Computed values

antiperovskite Ca3PbO (space group Pm-3m) by HSE06 -> calculated band gap Eg 0.41 eV
ZrCuSiAs-type MnLaAsO (space group P4/nmm, #129) by HSE06 -> calculated band gap Eg 1.74 eV [expt.: band gap = 1.07 eV (tetragonal, ceramic, DC resistivity)]
HfHgTl₂S₄ (space group I-42m, #121) by HSE06 -> calculated band gap Eg 1.98 eV
NdScSe3 (space group Pnma) by PBE (remark: 4f levels left out) -> calculated band gap Eg 1.44 eV
V₂YK₂RbO₈ (space group P-3m1, #164) by HSE06 -> calculated band gap Eg 4.98 eV
Al₃Cu₂Co₄Hf₃ (space group P-3m1, #164) by r²SCAN -> calculated band gap Eg 0.00 eV
BeKF₃ (space group P2₁2₁2₁, #19) by HSE06 -> calculated band gap Eg 9.41 eV
CeNa₂I₆ (space group R-3, #148) by HSE06 -> calculated band gap Eg 1.92 eV